Computed values

When NbWCuAl$_{3}$ (R3m, #160) is calculated with LAK (remark: doubtful: it includes the strain energy of another functional's geometry), the energy of formation is -0.32 eV per atom.
When MoRu$_{2}$IrAl$_{2}$ (I4mm, #107) is calculated with r2SCAN, the energy of formation is -0.63 eV per atom.
We ran PBEsol on TiSi$_{2}$C$_{3}$ (P3m1, #156) and found that its energy of formation is -0.17 eV per atom.
When Mg3Rh2Au (Cmmm) is calculated with AM05, the energy of formation is -0.48 eV per atom.
We ran LDA on YMn2Si2 (I4/mmm) (remark: doubtful: it includes the strain energy of another functional's geometry) and found that its energy of formation is -0.63 eV per atom.
We ran r2SCAN on TiAg$_{2}$In (Fm$\bar{3}$m, #225) and found that its energy of formation is -0.01 eV per atom.
We ran PBEsol on ScPt$_{2}$Zn (I4/mmm, #139) and found that its energy of formation is -0.98 eV per atom.
When BeHgZnS$_{3}$ (Imm2, #44) is calculated with LAK (remark: doubtful: it includes the strain energy of another functional's geometry), the energy of formation is -0.72 eV per atom.
We ran PBEsol on CaNi$_{2}$Ge$_{2}$ (I4/mmm, #139) and found that its energy of formation is -0.59 eV per atom.
When Zr2Nb2CB3 (Cmmm) is calculated with HSE06 (remark: doubtful: it includes the strain energy of another functional's geometry), the energy of formation is -0.69 eV per atom.
When BeZnPb$_{2}$Sb$_{2}$As$_{2}$ (P1, #1) is calculated with optPBE-vdW, the energy of formation is 0.03 eV per atom.
When In$_{3}$P$_{2}$As (I$\bar{4}$m2, #119) is calculated with LDA, the energy of formation is -0.21 eV per atom.
We ran MS-B86bl on HfPd (P4/nmm) and found that its energy of formation is -0.65 eV per atom. In experiments on HfPd (Cmcm), the formation enthalpy is -134.8 kJ/mol (high-temperature mixing calorimetry at 1400 K).
We ran r2SCAN on ZrVI$_{6}$ (P$\bar{3}$1m, #162) (remark: not the ground state; doubtful: it includes the strain energy of another functional's geometry) and found that its energy of formation is -1.19 eV per atom.
When CaIr2Ge2 (I4/mmm) is calculated with HSE06, the energy of formation is -0.78 eV per atom.
We ran LDA on MgPdCuGa (F$\bar{4}$3m, #216) and found that its energy of formation is -0.45 eV per atom.
When Cd2InPN4 (Pmn21) is calculated with r2SCAN, the energy of formation is -0.21 eV per atom.
We ran RPA@r2SCAN on ReAlSn (I4mm, #107) and found that its energy of formation is -0.09 eV per atom.
We ran HSE06 on Ni$_{3}$Sb (Pm$\bar{3}$m, #221) (remark: doubtful: it includes the strain energy of another functional's geometry) and found that its energy of formation is -0.15 eV per atom. In the lab, Ni3Sb (δ, Pmmn) shows a formation enthalpy of -75.3 kJ/mol, or -0.195 eV/atom.
When LiAlS2 (R-3m) is calculated with PBEsol, the energy of formation is -1.10 eV per atom.
When Mg$_{3}$Pd$_{3}$Zn$_{2}$ (Immm, #71) is calculated with rev-vdW-DF2 (remark: doubtful: it includes the strain energy of another functional's geometry), the energy of formation is -0.57 eV per atom.
We ran PBEsol on Ta$_{2}$V$_{3}$Ni (R$\bar{3}$m, #166) and found that its energy of formation is -0.16 eV per atom.
When CaZrSe2 (P63/mmc) is calculated with PBEsol, the energy of formation is -1.60 eV per atom.
We ran rSCAN on Al$_{2}$GeSe (I$\bar{4}$2d, #122) (remark: doubtful: it includes the strain energy of another functional's geometry) and found that its energy of formation is -0.45 eV per atom.
When Ta2Ru (P4/mmm) is calculated with SevenNet-l3i5 (machine-learned potential), the energy of formation is -0.26 eV per atom.
When InGa$_{2}$PAs$_{2}$ (Cm, #8) is calculated with r2SCAN, the energy of formation is -0.43 eV per atom.
When MgYFe$_{4}$ (F$\bar{4}$3m, #216) is calculated with HSE06, the energy of formation is 0.07 eV per atom.
When HfTi3N2 (Amm2) is calculated with r2SCAN+rVV10, the energy of formation is -1.47 eV per atom.
We ran PBEsol on TaRhNi$_{2}$ (I$\bar{4}$m2, #119) and found that its energy of formation is -0.42 eV per atom.
When VTaMoRu (P4mm, #99) is calculated with LDA (remark: doubtful: it includes the strain energy of another functional's geometry), the energy of formation is -0.25 eV per atom.
When Fr$_{2}$NaTl$_{3}$Cl$_{6}$ (Amm2, #38) is calculated with r2SCAN+rVV10, the energy of formation is -1.61 eV per atom.
When NiCuGa$_{2}$ (I$\bar{4}$m2, #119) is calculated with r2SCAN, the energy of formation is -0.17 eV per atom.